Calculated properties

## cuprite (red copper oxide), (111) slab, 7.3 Å film
HSEsol results
calculated band gap: 1.99 eV
experiment: bulk Cu2O (cubic, Pn-3m): band gap 2.17 eV (298 K)

## (010) orthorhombic PtNiGeSi surface in Pmc21, No. 26, 12.0 Å film
revPBE results
calculated band gap: 0.00 eV

## Fe2SeTe in Pmmn, (100) surface, 3.9 Å film
DFT-LDA results
calculated band gap: 0.00 eV

## WMoSe4 in Pmma, sheet, 2 layers
PBE0@PBE results
calculated band gap: 2.33 eV
experiment: Mo0.5W0.5Se2 (monolayer, P63/mmc): optical gap 1.57 eV (monolayer, 300 K, photoluminescence)

## beta-tritin tetranitride in P63/m, No. 176
DFT (PBE) results
calculated band gap: 0.16 eV
experiment: Sn3N4 (γ, spinel, Fd-3m): band gap 1.6 eV (direct, approximate)

## monoclinic ordered Sc0.5Ga0.5N in C2/m, No. 12
RPBE results
calculated band gap: 1.29 eV

## rhombohedral Na2VBiO6 in R3, No. 146
mBJ results
calculated band gap: 2.02 eV

## monoclinic ordered Hf0.5Ti0.5O2 in P2/c, No. 13
GLLB-SC results
calculated band gap: 5.18 eV
experiment: Hf0.5Ti0.5O2 (orthorhombic, Pbcn): optical gap 3.42 eV (film, as deposited, indirect allowed transition, XPS Hf:Ti 0.48:0.52, optical absorption)

## MgScGaO4 in R3m, (11-20) surface, 6.6 Å film
HSE06 hybrid DFT results
calculated band gap: 4.74 eV

## defect chalcopyrite zinc indium telluride
PBEsol0 results
calculated band gap: 2.06 eV
experiment: band gap 1.4 eV (indirect, photoconductivity)

## (001) tetragonal ordered Hf0.2Zr0.8N surface in I4/m, No. 87, 6.8 Å film
DFT (PBEsol) results
calculated band gap: 0.00 eV

## LiGe in I41/a, (110) surface, 7.0 Å film
DFT (PBE) results
calculated band gap: 0.00 eV

## (10-10) trigonal In6AsP2Sb3 surface in P31m, No. 157, 6.7 Å film
WC results
calculated band gap: 0.76 eV

## orthorhombic BaSrZr2O6 in Cmmm, No. 65
HSE06@PBE results
calculated band gap: 5.00 eV

## rhombohedral GaInAsBi in R3m, No. 160
DFT (PBEsol) results
calculated band gap: 0.00 eV

## (11-20) rhombohedral Ga2NP surface in R3m, No. 160, 3.6 Å film
PBE+D3(BJ) results
calculated band gap: 2.28 eV

## (11-20) 2H-copper(I) gallium oxide surface in P63/mmc, No. 194, 4.5 Å film
HSEsol results
calculated band gap: 2.00 eV
experiment: bulk CuGaO2 (phase not stated): optical gap 3.6 eV (direct absorption edge, at F and L points)

## LuGaAl2O6 in R3
HSE06@PBE results
calculated band gap: 6.43 eV

## CoFe, slab cut parallel to the (010) plane, about 8 Å thick ({110} on the underlying cubic axes), with Mn for the outermost Fe
optB86b-vdW results
calculated band gap: 0.00 eV

## Ta in Im-3m, (001) surface, 8.2 Å film
r2SCAN meta-GGA results
calculated band gap: 0.00 eV
experiment: bulk Ta (Im-3m): band gap 0 eV (a metal, no gap)

## ordered Bi2Te0.5S2.5, 2D sheet
DFT-LDA results
calculated band gap: 0.92 eV

## LiCoPO4 in I-4, (100) surface, 11.9 Å film
WC results
remark: doubtful
calculated band gap: 0.35 eV
experiment: bulk LiCoPO4 (Pnma): optical gap 4.6 eV (powder, main absorption edge in diffuse reflectance)

## (010) orthorhombic ordered NiGe0.5Si0.5 surface in Pmc21, No. 26, 17.2 Å film
DFT (PBEsol) results
calculated band gap: 0.00 eV

## WCr2Si6 in C222, (001) surface, 6.4 Å film
DFT (PBEsol) results
remark: doubtful
calculated band gap: 0.00 eV